CaS (space group R-3m), neutral S vacancy, under +1.2% of biaxial strain in the (111) plane, 32-atom cell by HSE06@PBE → theoretical largest energy gap near the Fermi level 2.581 eV, theoretical E_LUMO − E_HOMO 1.003 eV; vs experiment: undoped CaS (Fm-3m): band gap 4.41 eV
aluminum gallium nitride (AlGaN2) (space group #8) by DFT-PBE → ρ 4.627 g cm⁻³, mean nearest-neighbour distance 1.917 Å, lattice parameter a 5.493 Å, unit-cell parameter b 9.510 Å, lattice parameter c 5.140 Å, conventional-cell β 90.00 degrees
ZnSiN2 (space group R3m) by DFT-PBEsol → lattice parameter a 3.061 Å, lattice parameter c 15.47 Å
TiMo (space group Cmmm), (010) surface, 11.6 Å film by EAM (force field) → γ_surf 1.76 J m⁻²
t-Se by r²SCAN+D3(BJ) → maximum phonon frequency at Γ (simulation cell) 252.0 cm⁻¹
Sc2Ge2S5, nitrogen dopant on a sulfur site (NS) (next to 6 Ge) in a sheet, N doping level: 20% by hybrid DFT (HSE06) (remark: doubtful) → work function 6.57 eV
GeSi5(100) surface (space group #119), 5.8 Å slab, dangling bonds saturated with H by DFT-PBEsol → slab thickness between the outermost non-H nuclei 3.883 Å, smallest separation between two non-hydrogen atoms 2.344 Å
HfZrSSe2Te, free-standing 2D crystal by DFT (r2SCAN) → CBM depth below vacuum 4.93 eV
Al5InAs3P3 (space group #1) by DFT-PBEsol → hole eff. mass (directional harmonic avg.) 0.268 m_0, E_mix (ref. Al5InP6 and Al5InAs6, both Cm) 2.617 meV per atom
MgGeN2 (space group P3m1) by DFT (LDA) → theoretical E_LUMO − E_HOMO 0.025 eV
HfPtSSe3 (space group Pm) by DFT (LDA) → minimum optical phonon frequency ω_min at the Γ point (imaginary modes negative) 76.16 cm⁻¹
AgGaAsBr (space group Cc), (010) surface, 4.2 Å film by WC → ionization energy 5.61 eV
CoCuSi4 (space group R-3m), (11-20) surface, 7.7 Å film by DFT-PBE (remark: doubtful: it includes the strain energy of another functional's geometry) → γ_surf 1.04 J m⁻²
CdSb-type ZnAs(001) surface, 3.8 Å thick film by HSE06@PBE → CBM depth below vacuum 3.47 eV
ZrGeO4(100) surface (space group #119), 3.9 Å thick film by DFT-PBEsol → CBM depth below vacuum 4.61 eV
Re-Ru compound ReRu (space group #164) by DFT (LDA) → D(E) averaged from about 0.2 eV below to about 0.2 eV above EF 0.787 states/eV per atom, mean Fermi velocity ⟨vF⟩ 5.519 10⁵ m/s
Pb4GeSeTe4 (space group R3m) by DFT-PBEsol → theoretical energy gap 0.43 eV
Ge2SiC (space group #156) by optB88-vdW → D(E) averaged from about 0.4 eV below to about 0.4 eV above EF 0.157 states/eV per atom
LaCN2Cl (space group P21/m) by SevenNet-0 (machine-learned potential) → mean atomic volume 16.3 A^3/atom; vs experiment: volume 15.92 Å³/atom (diffraction)
LaCuOSe (space group #129), neutral lanthanum vacancy (VLa), pure-element reservoirs, 32-atom supercell by PET-OMat-S (machine-learned potential) → defect formation enthalpy ΔHf 7.94 eV
lanthanum lutetium oxide (LaLuO3) (space group #62), (001) slab, 5.8 Å thick film by PBE+D3(BJ) → ionization energy 5.03 eV
hafnium zirconium silicide (Hf7ZrSi8) (space group #5) by PET-OMat-S (machine-learned potential) → E_form -0.83 eV/atom
InAlGaSbAs2 (space group C2) by PET-OMAD-S+D3(BJ) (machine-learned potential) → incompressibility 60 GPa
hafnium tantalum niobium carbide (Hf2Ta3Nb3C8) (space group #8), oxygen dopant on a carbon site (OC) (site 1 of 8), O doping level: 6.25% by DFT (r2SCAN) → D(E) averaged from about 0.4 eV below to about 0.4 eV above EF 0.273 states/eV per atom
SnSb2S2Te2(10-11) surface (space group #166), 3.5 Å thick film by DFT (LDA) → D(E) averaged from about 0.2 eV below to about 0.2 eV above EF 0.226 states/eV per atom
zirconium nitride (ZrN), (10-10)-oriented film, about 8 Å thick, with tantalum in place of the outermost zirconium by DFT-PBE → mean nearest-neighbour distance 2.204 Å, thickness between the outermost atoms 6.662 Å, minimum distance d_min from a substitution site to any atom in the rest of the slab 2.135 Å
MoSTe (space group #186), free-standing 2D crystal, 1-layer by PET-OMat-S+D3(BJ) (machine-learned potential) → cleavage energy 0.63 J m⁻²
Hf2CO (space group #166), tantalum dopant on a hafnium site (TaHf), sublattice concentration 1/14 by DFT-PBE (remark: doubtful: it includes the strain energy of another functional's geometry) → ΔE_sub 1.36 eV
InAl2GaPAs3 (space group #6) by DFT-PBEsol → ρ 4.389 g cm⁻³, mean nearest-neighbour distance 2.436 Å, lattice parameter a 5.700 Å, unit-cell parameter b 4.041 Å, lattice parameter c 8.117 Å, conventional-cell β 90.08 degrees
HfSiC2 (space group P3m1), (11-20) surface, 8.4 Å film by HSE06@PBE → theoretical direct gap Eg,dir 2.092 eV
Ta-In compound Ta6In5 (space group #194), silver dopant on an indium site (AgIn) (next to 9 Ta), sublattice concentration 1/20 by DFT-PBE → lattice parameter a 9.447 Å, lattice parameter c 5.707 Å, avg. dopant–NN distance (9 neighbors) 2.978 Å, ΔV/V (per-atom volumes) -0.260 %
zinc blende ZnS(110) surface (space group #216), 9.5 Å thick film by DFT-PBEsol → CBM depth below vacuum 3.62 eV; vs experiment: electron affinity 3.8 eV ((110) face, photoemission ionisation energy minus band gap)